trigonal ordered Ga0.5Al0.5Sb (P3m1, no. 156) was studied in PBEsol+D3, where its bulk modulus B0 equals 55 GPa.
rhombohedral CaCl2 (R-3m, no. 166) was studied in PBE+D3(BJ), where its volume equals 27.2 Å³ per atom. Measurements on CaCl2 (Pnnm) find a volume of 28.09 Å³/atom (diffraction).
Within PET-MAD-S 1.6 (machine-learned potential), Zr8CN3 (C222) (at 4 GPa) is found to have a volume of 16.3 Å³ per atom.
Within DFT-PBE, trigonal YAl2BN4 (P3m1, no. 156) is found to have a harmonic mean of the directional hole effective masses of 0.693 mₑ.